According to r²SCAN+rVV10, UNi2Rb2Se4 in P-1 has a formation energy from the elements of -1.1 eV/atom. According to r²SCAN+U, TaMn2Sr3O9 in P-3m1 has a Pugh's ductility index (B/G) of 1.61, a longitudinal sound velocity of 7.05 km s⁻¹, a transverse acoustic velocity of 4.10 km s⁻¹, an average sound velocity of 4.55 km s⁻¹, a Debye temperature of 592 K and a κ_min of 1.6 W/(m K). According to r²SCAN, In2Pt4Pd2B in I4/mmm has a palladium electric field gradient (V_zz) of -4.03 ×10²¹ V/m², a η_Q(Pd) of 0.00, an unsigned quadrupole coupling constant (QCC) of Pd of 64.3 MHz, a maximum palladium nuclear quadrupole resonance (NQR) frequency of 19.3 MHz, an indium electric field gradient (V_zz) of -1.87 ×10²¹ V/m² and a η_Q(In) of 0.00. At the r²SCAN level, CrFe2K2Se4 in C2/m shows a CBM effective mass of 4.50 m0. According to r²SCAN, half-Heusler SnInLi has an average Bader volume per Li atom of 4.3 Å3, an average Bader volume per In atom of 32.6 Å3 and an average Bader volume per Sn atom of 38.7 Å3. According to r²SCAN, ThCe2Na3S6 in C2/m has a Th–S nearest-neighbor distance of 2.81 angstrom, a Ce–S nearest-neighbor distance of 2.89 angstrom and a Na–S nearest-neighbor distance of 2.93 angstrom. According to r²SCAN, RbGeIO6 in P312 has a valence-band separation E_v1 − E_v2 of 0.00 eV. At the r²SCAN level, RuCr3Nb4 in Pmmm shows a net magnetization of 0.2 Bohr magnetons per atom. According to r²SCAN+rVV10 shifted to the HSE06 gap, CsKSiSeS2 in C2/m has a long-wavelength refractive index of 1.95, an ε_∞ of 3.81, a 589 nm refractive index of 2.01, a Δn (long-wavelength limit) of 0.130, a birefringence Δn at 589 nm of 0.156 and a ν_d of 22. At the r²SCAN level, Cr2YbSi2 in I4/mmm shows an average Bader volume per Yb atom of 15.4 Å3, an average Bader volume per Cr atom of 13.6 Å3 and an average Bader volume per Si atom of 21.1 Å3. Experimentally, UOs2 (MgCu2 type (C15), Fd-3m) has a density of 19.42 g/cm³ (297 K, X-ray powder diffraction). At the r²SCAN level, UOs2 in P63/mmc shows a shear modulus of 28.7 GPa, an E-modulus of 82.7 GPa, a Poisson's ratio (μ) of 0.44, a ρ of 19.3 g/cm3, a bulk modulus B of 224 GPa and a Ranganathan–Ostoja-Starzewski anisotropy index of 0.95. As measured, Cu2O4Se (P213) has an optical gap of 2.5 eV (roughly, the onset of charge-transfer excitations, at 15 K, by spectroscopic ellipsometry, on a single crystal). According to HSE06, cubic Cu2O4Se has a calculated E_g^dir of 3.64 eV. At the r²SCAN level, Ta6CN2 in P-31m shows a shear modulus of 140 GPa, an E-modulus of 362 GPa, a Poisson's ratio (μ) of 0.30, a ρ of 15.5 g/cm3, a bulk modulus B of 295 GPa and a Ranganathan–Ostoja-Starzewski anisotropy index of 0.45. At the r²SCAN level, Bi2SiO5 in Pnma shows a m*_DOS (electrons) of 1.2 m0, a conduction band effective density of states N_c at 300 K of 3.3e+19 cm⁻³, an energy of the next conduction band above the lowest one of 0.06 eV, an effective mass of holes of 1.5 m0, a density-of-states mass m_d* for holes of 5.2 m0 and a VB effective density of states at 300 K of 3e+20 cm⁻³. According to r²SCAN, RbOsO4 in I41/a has a net magnetization of 0.0 Bohr magnetons per atom. According to r²SCAN+rVV10, Na3SbTe3 in P213 has an incompressibility of 18 GPa. According to r²SCAN, LaMnGe2 in Cmcm has an average Bader charge of La of 1.48 e, an average Bader charge of Mn of 0.45 e and an average Bader charge of Ge of -0.97 e. At the r²SCAN level, CsSb4F13 in I-4 shows an energy above hull (E_hull) of 0.0 meV atom⁻¹, a crystal binding energy relative to isolated atoms of 3.83 eV/atom, a ρ of 4.59 g/cm3 and a formation energy with SOC of -2.577 eV/atom. According to r²SCAN, karrooite (Ti2MgO5) has a hole effective mass along [001] of 1.0 m0, an effective hole mass parallel to a of 3.8 m0 and a hole effective mass along b of 5.9 m0. According to HSE06, WCa2O5 in Pnma has a calculated E_g^dir of 4.19 eV, a calculated E_g^SOC of 4.12 eV and a calculated minimum direct band gap with spin-orbit coupling of 4.15 eV. According to r²SCAN, CuNiCoSe4 in Imma has an incompressibility of 97 GPa. At the r²SCAN level, In5MgCa6 in Cmmm shows a number of electrons in occupied 5s states per In atom of 1.6, a centroid of the occupied In 5s PDOS (E_F = 0) of -5.24 eV, a number of electrons in occupied 5p states per In atom of 2.9 and a centroid of the occupied In 5p PDOS (E_F = 0) of -1.45 eV. According to r²SCAN, Ga2AuSc in Cmcm has a stiffness coefficient c11 of 187 GPa, a stiffness coefficient c12 of 72.4 GPa, a stiffness coefficient c13 of 92.8 GPa, a stiffness coefficient c22 of 190 GPa, a stiffness coefficient c23 of 65.6 GPa and a stiffness coefficient c33 of 151 GPa. According to r²SCAN shifted to the HSE06 gap, AlPt3RbO8 in Cm has a lowest photon energy with direct absorption coefficient α_dir ≥ 1 μm⁻¹ of 3.00 eV, a calculated blueshift of the absorption onset from the bandgap of 0.13 eV, a lowest photon energy with direct absorption coefficient α_dir ≥ 10 μm⁻¹ of 3.44 eV, a direct optical absorption coefficient α at λ = 589 nm of 0.00 per μm and an ideal solar conversion efficiency of a 0.5 micron thick PV cell without phonon-assisted absorption of 4.3 %.